Computed values

monoclinic SnWS<sub>2</sub>Se<sub>2</sub> in C2/m | rVV10 | atomic volume: 24.0 Å^3/atom
PdCu4In in F-43m | DFT (PBEsol) | atomic volume: 13.4 Å^3/atom
hexagonal Zr<sub>2</sub>SiC in P6<sub>3</sub>/mmc | PET-MAD-S 1.6 (machine-learned potential) | atomic volume: 16.3 Å^3/atom
orthorhombic Cu<sub>5</sub>Fe in Cmmm | DFT (PBEsol) (remark: doubtful: two programs disagree under PBEsol) | atomic volume: 11.4 Å^3/atom
orthorhombic BaCoBi<sub>2</sub> in Cmcm, ferromagnetic configuration | DFT (r2SCAN) | atomic volume: 29.4 Å^3/atom
β-NaFeO2-type MgSiN<sub>2</sub> | hybrid DFT (HSE06) | atomic volume: 10.6 Å^3/atom
monoclinic PtV<sub>2</sub>S<sub>6</sub> in C2/m, uniaxial strain ∥ [010]: +2% | r2SCAN+D3(BJ) | atomic volume: 17.6 Å^3/atom
rhombohedral Mg<sub>4</sub>ZnSeTe<sub>4</sub> in R3m | DFT (PBEsol) | atomic volume: 30.8 Å^3/atom
rhombohedral Rh<sub>4</sub>NiSi<sub>2</sub> in R-3m | MACE-MPA-0 (machine-learned potential) | atomic volume: 13.5 Å^3/atom
C7H12Cl6N6O6 in C2, at 1 GPa | r2SCAN+D3(BJ) | atomic volume: 11.1 Å^3/atom; vs experimental value: C7H12Cl6N6O6 (C2) at ambient pressure: volume 12.30 Å³/atom (295 K, diffraction)
orthorhombic SO<sub>2</sub> in Aea2 | rev-vdW-DF2 | atomic volume: 17.3 Å^3/atom; vs experimental value: volume 18.45 Å³/atom (143 K, diffraction)
hexagonal HfTe<sub>2</sub> in P6<sub>3</sub>mc | rev-vdW-DF2 | atomic volume: 30.4 Å^3/atom
hexagonal Zr<sub>3</sub>PdNiCuAl<sub>3</sub> in P-6, +1.5% (11-20) biaxial strain | EAM (force field) | atomic volume: 17.4 Å^3/atom
rhombohedral Ga<sub>7</sub>P<sub>2</sub>As<sub>4</sub>Sb in R3m | PET-MAD-S 1.6 (machine-learned potential) | atomic volume: 22.9 Å^3/atom
Mg2ZnGeO4 in C2/m | mBEEF | atomic volume: 10.4 Å^3/atom
1T-TiSe<sub>2</sub> in P-3m1, uniaxial strain ∥ [11-20]: +0.75% | DFT (LDA) | atomic volume: 20.4 Å^3/atom; vs experimental value: unstrained TiSe2 (P-3m1): volume 21.80 Å³/atom (diffraction)
rhombohedral Ga<sub>4</sub>In<sub>3</sub>P<sub>5</sub>As<sub>2</sub> in R3m, +3% (0001) biaxial strain | DFT (PBEsol) | atomic volume: 24.1 Å^3/atom
YHf3N4 in P63/mmc | r2SCAN+SOC | atomic volume: 12.2 Å^3/atom
trigonal Au<sub>2</sub>In<sub>2</sub>Bi in P-3m1 | DFT (PBEsol) | atomic volume: 24.5 Å^3/atom
BaAuBiSe3 in P21/m | PET-OMat-S (machine-learned potential) | atomic volume: 30.5 Å^3/atom
Ni3Pt4Cu in P4/mmm | HSE03 | atomic volume: 13.6 Å^3/atom
tetragonal BaPtSi<sub>3</sub> in I4mm | DFT (r2SCAN) | atomic volume: 19.7 Å^3/atom
tetragonal MnIr<sub>2</sub>Al<sub>3</sub> in P4/mmm | MACE-MPA-0 (machine-learned potential) | atomic volume: 13.3 Å^3/atom
rhombohedral V<sub>2</sub>Mo<sub>3</sub> in R-3m | HSE03 | atomic volume: 14.4 Å^3/atom